compound; space group; case; functional; remark; result; measured
alpha-lithium aluminate; -; -; DFT-PBEsol; -; "mean high-frequency relative permittivity 3.110; zero-frequency electronic refractive index (directional average) 1.763; refractive index difference n_e − n_o -0.054"; LiAlO2 (phase not stated): refractive index 1.6223 (at 589 nm, middle principal value)
cubic BaSnO3; Pm-3m; started as Pm-3m; DFT-PBEsol; doubtful; mean high-frequency relative permittivity 5.116; electronic permittivity 3.39 (cubic perovskite, single crystal)
MgO; Fm-3m; -1.6% biaxial strain in the (001) plane; DFT-PBEsol; -; "mean high-frequency relative permittivity 3.246; zero-frequency electronic refractive index (directional average) 1.802; refractive index difference n_e − n_o 0.018"; unstrained MgO (Fm-3m): electronic permittivity 2.95 (square of refractive index), refractive index 1.7366 (at 589 nm, isotropic)
rhombohedral PdSO; R3m, rhombohedral; -; PBE+D3(BJ); doubtful; mean high-frequency relative permittivity 14.34; -
vacancy-ordered double perovskite cesium zirconium chloride; -; -; DFT-PBEsol; -; "mean high-frequency relative permittivity 2.786; zero-frequency electronic refractive index (directional average) 1.669; refractive index difference n_e − n_o 0.000"; -
monoclinic Sn2S3Se; Cm, monoclinic; -; PBE+D3(BJ); doubtful; "mean high-frequency relative permittivity 9.112; zero-frequency electronic refractive index (directional average) 3.019"; -
hexagonal gallium nitride; P6_3/mmc, hexagonal; -; DFT-PBE; doubtful; "mean high-frequency relative permittivity 6.718; zero-frequency electronic refractive index (directional average) 2.592"; "GaN (P63mc): electronic permittivity 5.5; GaN (wurtzite, P63mc): refractive index 2.4 (at 555 nm, 300 K)"
Ga2NbSbO8; Cm; -; r2SCAN+D3(BJ); -; "mean high-frequency relative permittivity 3.994; zero-frequency electronic refractive index (directional average) 1.998"; -
hexagonal titanium orthosilicate; P-6m2, hexagonal; -; DFT-PBE; -; "mean high-frequency relative permittivity 2.594; zero-frequency electronic refractive index (directional average) 1.611; refractive index difference n_e − n_o 0.002"; -
hexagonal silver chloride; P6_3mc, hexagonal; -; DFT-PBEsol; doubtful; "mean high-frequency relative permittivity 4.181; zero-frequency electronic refractive index (directional average) 2.045"; AgCl (Fm-3m): electronic permittivity 4 (square of refractive index), refractive index 2.01 (infrared window material)
sphalerite zinc telluride; -; -; DFT (LDA); doubtful; "mean high-frequency relative permittivity 9.155; zero-frequency electronic refractive index (directional average) 3.026"; electronic permittivity 7.3 (cubic, 300 K), refractive index 2.91 (cubic (-43m), at 700 nm)
perovskite KMgF3; Pm-3m; +2% biaxial strain in the (001) plane; DFT-PBE; -; "mean high-frequency relative permittivity 2.058; zero-frequency electronic refractive index (directional average) 1.434; refractive index difference n_e − n_o -0.004"; unstrained KMgF3 (Pm-3m): electronic permittivity 1.85 (single crystal, infrared reflectivity at room temperature), refractive index 1.392 (at 589 nm)
rhombohedral potassium nitrate; R3m, rhombohedral; +3% uniaxial deformation along [1-100]; DFT (LDA); -; "mean high-frequency relative permittivity 2.166; zero-frequency electronic refractive index (directional average) 1.472"; unstrained KNO3 (Pnma): refractive index 1.335 (at 589 nm, lower of two listed indices)
ScGaGeSiO7; P1; -3% biaxial strain in the (001) plane; r2SCAN+D3(BJ)-ATM; -; "mean high-frequency relative permittivity 3.472; zero-frequency electronic refractive index (directional average) 1.863"; -
hexagonal HCdOF; P6_3mc, hexagonal; -; DFT-PBE; -; "mean high-frequency relative permittivity 2.862; zero-frequency electronic refractive index (directional average) 1.692; refractive index difference n_e − n_o -0.181"; -
orthorhombic ZrPN3; Amm2, orthorhombic; -; DFT-PBEsol; doubtful; "mean high-frequency relative permittivity 6.131; zero-frequency electronic refractive index (directional average) 2.476"; -
TlGeBrI2; Cm; -; DFT-PBEsol; doubtful; "mean high-frequency relative permittivity 6.426; zero-frequency electronic refractive index (directional average) 2.535"; -
trigonal K2Sb2Al2O7; P-3m1, trigonal; shear strain of +2.4% between the [1-100] and [0001] directions; DFT-PBEsol; -; "mean high-frequency relative permittivity 3.208; zero-frequency electronic refractive index (directional average) 1.791"; -
trigonal In2AlP3 (indium aluminum phosphide); P3m1, trigonal; -; DFT-PBEsol; doubtful; "mean high-frequency relative permittivity 10.06; zero-frequency electronic refractive index (directional average) 3.172"; -
cubic TlPbBr3 (thallium lead bromide); Pm-3m, cubic; -; DFT-PBEsol; doubtful; "mean high-frequency relative permittivity 4.810; zero-frequency electronic refractive index (directional average) 2.193"; -
perovskite barium zirconium sulfide; -; (100)-plane biaxial strain: +1%; DFT-PBEsol; doubtful; "mean high-frequency relative permittivity 8.179; zero-frequency electronic refractive index (directional average) 2.860"; -
trigonal ZnSnPbCl6 (zinc tin lead chloride); P312, trigonal; -; DFT-PBEsol; doubtful; "mean high-frequency relative permittivity 5.018; zero-frequency electronic refractive index (directional average) 2.240"; -
orthorhombic Rb2Ni3S4 (rubidium nickel sulfide); Fmmm, orthorhombic; -2.25% uniaxial deformation along [010]; DFT-PBEsol; doubtful; "mean high-frequency relative permittivity 7.264; zero-frequency electronic refractive index (directional average) 2.695"; -
tetragonal SrMg2N2 (strontium magnesium nitride); P4mm, tetragonal; -; DFT (LDA); -; "mean high-frequency relative permittivity 5.682; zero-frequency electronic refractive index (directional average) 2.384"; -